HSE06+D3(BJ) run on Hf2Zr2S7Se in P3m1, Br substituting for S (site 1 of 7), 1 in 28 (remark: doubtful) finished: computed widest gap near the Fermi level = 0.743 eV, net spin moment of the cell = 0.500 μB, largest spin moment on one atom = 0.062 μB
DFT-LDA run on In8GaSn6 in R-3, Cd substituting for In (13-fold site), 1 in 16 finished: density of states within about 0.4 eV of the Fermi level = 0.475 states/eV per atom
DFT (PBEsol) run on (1 0 0) PuRu2Si2 surface in I4/mmm, tetragonal, 8.2 Å film finished: net moment = 1.0 μB per atom
r2SCAN meta-GGA run on Ag8Ga2Sb in C2/m, monoclinic finished: computed band gap = 0.0 eV
DFT-LDA run on bismuth selenide iodide in Pnma, orthorhombic finished: computed band gap = 1.4 eV [measured: band gap = 1.29 eV (powder, diffuse reflectance)]
HSE12s run on MgNi2Si2 in I4/mmm, (100) surface, 5.7 Å film (remark: doubtful) finished: work function = 4.5 eV
r²SCAN+rVV10 run on Mn2ZrWO8 in Cmmm, orthorhombic (remark: not the ground state) finished: net moment = 0.7 μB per atom
vdW-DF2 run on In3Ga3PAs5 in Pm, monoclinic, neutral As vacancy defect (site 2 of 5), 24-atom cell, from the pure elements (remark: doubtful: it includes the strain energy of another functional's geometry) finished: defect formation energy = 1.6 eV
DFT (PBEsol) run on (0 0 1) Ni5Ga6 surface in Immm, orthorhombic, 17.8 Å film finished: density of states within about 0.2 eV of the Fermi level = 0.438 states/eV per atom
DFT-LDA run on (11-20) La2AgSi3 surface in P-6m2, hexagonal, 4.2 Å film finished: computed band gap = 0.0 eV
r²SCAN+rVV10 run on Mg3Cd2ZnTe6 in P-4m2, neutral Cd vacancy, 48-atom cell (remark: doubtful) finished: net spin moment of the cell = 0.244 μB, largest spin moment on one atom = 0.091 μB
HSE06 hybrid DFT run on TlCr3Se5 in P-1, triclinic, Mn substitutional on Cr (site 3 of 4), 1 in 12 finished: substitution energy = 0.6 eV
DFT (PBEsol) run on Zr2RuPt3Si4 in P-4m2, tetragonal, neutral antisite Ru on the Pt sublattice (4-fold site), 30-atom cell finished: density of states within about 0.4 eV of the Fermi level = 0.486 states/eV per atom
HSE06 hybrid DFT run on ScCrO3 in Pnma, (001) surface, 10.0 Å film (remark: not the ground state) finished: largest spin moment on one atom = 2.563 μB
DFT (PBEsol) run on Ca2RhPt3Si4 in C222, orthorhombic, Zn substitutional on Si (site 3 of 3), 1 in 12 finished: density of states within about 0.4 eV of the Fermi level = 0.384 states/eV per atom
HSE06 hybrid DFT run on Cd2Zn2Se3Te in Pm, monoclinic, As substitutional on Se (site 5 of 6), 1 in 12 (remark: doubtful: a missing or small moment may come from starting with too little spin, or none) finished: computed widest gap near the Fermi level = 0.834 eV, net spin moment of the cell = 0.000 μB, largest spin moment on one atom = 0.000 μB
AM05 run on (1 0 0) Co5Cu2 surface in Immm, orthorhombic, 6.2 Å film (remark: doubtful) finished: spin polarisation near the Fermi level = -72.47 %
HSE06 hybrid DFT run on CaMg3Cu3 in P63/m, (0001) surface, 4.2 Å film finished: computed band gap = 0.0 eV
PBEsol+DMFT run on RuAu2O5 in I4mm, tetragonal finished: computed band gap = 0.0 eV
r²SCAN+D3(BJ) run on trivanadium heptaoxide in Pmmn, orthorhombic, neutral vanadium vacancy defect (8-fold site), 40-atom cell, O-rich (remark: doubtful) finished: defect formation energy = 0.7 eV
DFT (PBEsol) run on Ag2SnSb in P21/m, neutral Ag vacancy (site 2 of 2), 32-atom cell, from the pure elements finished: defect formation energy = 0.4 eV
DFT (PBEsol) run on IrRh5Pt2Al8 in Fmmm, orthorhombic finished: density of states within about 0.4 eV of the Fermi level = 0.293 states/eV per atom, highest zone-centre vibration of the computed cell = 344.4 cm⁻¹, energy of mixing from Rh3PtAl4 and Ir3PtAl4 in the Pmmm structure = -2.516 meV/atom
vdW-DF-cx run on MgSc3In in Cmcm, orthorhombic finished: computed band gap = 0.0 eV
DFT (PBEsol) run on Y3ZnGa3Ge2 in P-62m, hexagonal (remark: without LO-TO splitting) finished: top optical phonon = 210 cm⁻¹
HSE06 hybrid DFT run on Na2CdBr4 in Cmmm, orthorhombic, Rb substitutional on Na, 1 in 8 finished: computed widest gap near the Fermi level = 4.343 eV, computed gap between filled and empty levels = 4.343 eV
DFT (PBEsol) run on Zr3Ag3S8 in R-3m, rhombohedral, In substitutional on Ag (6-fold site), 1 in 6 finished: density of states within about 0.4 eV of the Fermi level = 0.131 states/eV per atom
HSE06 hybrid DFT run on ScNbB3 in Cmcm, orthorhombic (remark: doubtful: it includes the strain energy of another functional's geometry) finished: energy of formation = -0.9 eV per atom
r2SCAN meta-GGA run on Eu4NiPtCu2Al8 in Cm, monoclinic finished: volume = 20 Å³ per atom
HSE06 hybrid DFT run on HfCoAl2 in P4/mmm, tetragonal finished: density of states within about 0.4 eV of the Fermi level = 0.394 states/eV per atom, spin polarisation near the Fermi level = -24.25 %, largest spin moment on one atom = 1.366 μB
DFT-LDA run on SnZr2MoS8 in C2/m, monoclinic, neutral S vacancy defect (next to 1 Sn and 2 Zr), 24-atom cell finished: density of states within about 0.4 eV of the Fermi level = 0.381 states/eV per atom
HISS run on AgMnBr3 in C2/m, monoclinic finished: net moment = 1.0 μB per atom
DFT (PBEsol) run on RhNiCu2 in R-3m, rhombohedral, neutral Rh vacancy defect, 36-atom cell finished: density of states within about 0.4 eV of the Fermi level = 1.166 states/eV per atom, spin polarisation near the Fermi level = -16.99 %, largest spin moment on one atom = 0.349 μB